Computed values

crystal  symmetry  case  method  calculated bandgap energy [eV]  observed
palladium diphosphide (001) surface  C2/c  film 12.4 angstroms in thickness  DFT-r2SCAN  0.00  bulk PdP2 (C2/c): band gap 0.65 eV
TiVO4  Pnc2  -  WC  0.00  -
calcium magnesium oxide CaMgO₄  P2₁/c  (001) face, film 10.3 angstroms in thickness  DFT-r2SCAN  3.68  -
Zr₂Br₃Cl₅  P1  -  HSE06@PBE  4.52  -
Mg₆As₃P  R-3m  -  HSE06@PBE  1.37  -
In₂Al₂BAs₅ (010) surface  Cm  film 7.9 angstroms in thickness  PBEsol+D3(BJ)  0.84  -
lead tin telluride PbSnTe₃  R3m  -  optB88-vdW  0.00  -
rubidium gold iodide RbAuI₃  C2/m  (100) face, film 11.7 angstroms in thickness  HSE06@PBE  1.24  bulk RbAuI3 (distorted double perovskite, monoclinic, C2/m): band gap 1.11 eV (powder absorption spectroscopy)